First-principles data

[PET-MAD-S 1.6+D3(BJ) (machine-learned potential)] WSTe (P-6m2, No. 187), (0001) biaxial strain, ε = +2.4%: cell volume per atom = 22.0 Å^3/atom
[DFT (PBEsol)] LiNbO2 (P-3m1): cell volume per atom = 10.4 Å^3/atom [experiment: LiNbO2 (P63/mmc): volume 9.66 Å³/atom (diffraction)]
[r2SCAN+D3(BJ)] Nb4Li2O11 (C2/m, No. 12), P = 12 GPa: cell volume per atom = 11.3 Å^3/atom
[PET-OMAD-S (machine-learned potential)] InTaS2 (P-6m2, No. 187), +0.5% axial strain in the [1-100] direction: cell volume per atom = 20.2 Å^3/atom